Computed values

We ran optB88-vdW on NbMo5 in Cmmm, #65 and found that its electronic density of states near the Fermi level (within about 0.2 eV) is 0.557 states/eV per atom.
We ran r2SCAN meta-GGA on FrK2F3 in P-3m1, #164 (+1.2% [0001] uniaxial strain) (remark: without LO-TO splitting) and found that its highest-frequency Γ mode without LO–TO splitting is 272 cm^-1.
We ran DD-PBE0 on GaO in Immm, #71 (+1.5% equibiaxial strain in (001)) and found that its calculated VBM–CBM gap is 3.19 eV.
When CaCu2O4 in Pmna, #53 is calculated with r2SCAN meta-GGA (remark: without LO-TO splitting), the highest-frequency Γ mode without LO–TO splitting is 708 cm^-1.
We ran r2SCAN-L on Mn in R-3m, #166 and found that its average volume per atom is 10.6 Å3/atom. In the lab, Mn (I-43m) shows a volume of 12.21 Å³/atom (298 K, diffraction).
When Ba2ZnGe in R3m, #160 is calculated with GGA-PBEsol, the elastic stiffness c44 is 3.08 GPa and the Poisson's ratio from the Hill-averaged bulk and shear moduli is 0.284.
When Y2CS in R3m, #160 is calculated with PBEsol on HSE06 bands + SOC, the orientation-averaged electron mobility at 300 K is 324.6 cm²/(V s), the mobility of electrons within the basal plane at T = 300 K is 384.0 cm²/(V s), the μe,∥c (300 K) is 205.7 cm²/(V s), the electron mobility (strain-plane average, 300 K) is 294.9 cm²/(V s) and the 300 K electron mobility, perpendicular to the plane of strain is 384.0 cm²/(V s).
When RaSnF6 in R-3 is calculated with rev-vdW-DF2 (remark: doubtful: it includes the strain energy of another functional's geometry), the enthalpy of formation is -3.19 eV/atom.
When InGa4Sb5 in I-4 is calculated with HISS+SOC, the calculated smallest direct gap is 0.680 eV.
We ran HISS on MgGaAlSe2Te2 in C2, #5 and found that its calculated VBM–CBM gap is 2.74 eV.
When YNiZn4 in P-6m2, #187 is calculated with HSE06 hybrid DFT, the calculated VBM–CBM gap is 0.00 eV.
When WC-type NbN ([11-20]–[0001] shear strain: +2.4%) is calculated with HSE06 hybrid DFT, the electronic density of states near the Fermi level (within about 0.2 eV) is 0.032 states/eV per atom, the elastic strain energy is 4.733 meV/atom and the tangential stress is 5.920 GPa.
When TiReSi in P-62m, #189 is calculated with BEEF-vdW, the average volume per atom is 14.4 Å3/atom.
When ordered Zr0.5Ti1.5Ta in P4/mmm, #123 is calculated with r2SCAN meta-GGA, the mass per unit volume is 8.931 g/cm³, the average distance from each atom to its closest neighbor is 2.845 angstrom, the a-axis lattice constant is 3.445 angstrom, the lattice parameter c is 9.350 angstrom and the mean radius of the first coordination shell around the titanium site is 3.055 angstrom.
We ran GFN1-xTB (tight binding) on CSi7 in Pmm2, #25 and found that its average volume per atom is 18.8 Å3/atom.
We ran PET-OMAD-S (machine-learned potential) on In2SbTe in P4/mmm, #123 and found that its softest optical mode frequency at q = 0 (negative if unstable) is 15.38 cm^-1.
We ran r2SCAN-L on Ni2B in C2/m (remark: doubtful: it includes the strain energy of another functional's geometry) and found that its enthalpy of formation is -0.25 eV/atom. In the lab, Ni2B (tetragonal, I4/mcm) shows a formation enthalpy of -63.8 kJ/mol (298 K).
When Ca2OBrI in C2/m, #12 is calculated with r2SCAN+D4, the softest optical mode frequency at q = 0 (negative if unstable) is 45.05 cm^-1, the mean electronic dielectric constant ε∞ is 3.327 and the static refractive index n(0) averaged over directions is 1.824.
When NbAg4 in I4/m, #87 is calculated with GGA-PBEsol, the electronic density of states near the Fermi level (within about 0.2 eV) is 0.988 states/eV per atom.
We ran GGA-PBEsol on YPdZn2Al in Imm2, #44 and found that its enthalpy of formation is -0.55 eV/atom.
When RbFeTe2 in C2/c, #15 is calculated with r2SCAN meta-GGA, the average volume per atom is 36.5 Å3/atom.
When 1T-SnSe2 in P-3m1, #164 (+2.25% [1-100] uniaxial strain) is calculated with HSE12, the calculated smallest direct gap is 1.940 eV. In experiments on unstrained SnSe2 (CdI2 type, P-3m1), the smallest direct gap is 1.62 eV (single crystal, 300 K, forbidden direct transitions, optical absorption edge).
We ran DFT-LDA on ScGe2 in Cmcm, #63 (+2.4% [001] uniaxial strain) (remark: without LO-TO splitting) and found that its highest-frequency Γ mode without LO–TO splitting is 277 cm^-1.
We ran rMS-RPBEl on LaHfAs2 in R-3m, #166 and found that its average volume per atom is 23.8 Å3/atom.
When TiMo2SiC2 in P63/mmc, #194 is calculated with r2SCAN meta-GGA, the calculated VBM–CBM gap is 0.00 eV.
We ran SevenNet-l3i5 (machine-learned potential) on Ba2In2O5 in C2/m, #12 and found that its average volume per atom is 18.1 Å3/atom. In the lab, Ba2In2O5 (Ima2) shows a volume of 16.97 Å³/atom (diffraction).
We ran GGA-PBEsol on Pb2ZrTiO6 in Cm, #8 (-4.5% equibiaxial strain in (010)) and found that its softest optical mode frequency at q = 0 (negative if unstable) is 22.01 cm^-1.
When Fe5Rh in C2/m is calculated with PBEsol+SOC, the total magnetic moment per atom is 2.31 μB/atom.
When PdO2 in P63mc, #186 (+1.5% biaxial strain in (0001), no Poisson relaxation) is calculated with r2SCAN+D3(BJ), the elastic strain energy is 6.093 meV/atom and the mean in-plane stress σ∥ (positive = tensile) is 6.038 GPa.
When Ag10PtAu in Fmmm, #69 (+1.5% equibiaxial strain in (100)) is calculated with r2SCAN meta-GGA, the average volume per atom is 17.4 Å3/atom.
We ran PET-OMat-S (machine-learned potential) on MgTaAu2 in I4/mmm, #139 and found that its G_Hill is 42.15 GPa, its isotropic Young's modulus in the Voigt–Reuss–Hill (VRH) scheme is 114.6 GPa, its elastic stiffness c11 is 208.4 GPa, its elastic stiffness c12 is 76.44 GPa, its elastic stiffness c13 is 121.4 GPa and its elastic stiffness c33 is 164.5 GPa.
When Ti2InN MAX phase is calculated with r2SCAN meta-GGA, the softest optical mode frequency at q = 0 (negative if unstable) is 67.36 cm^-1.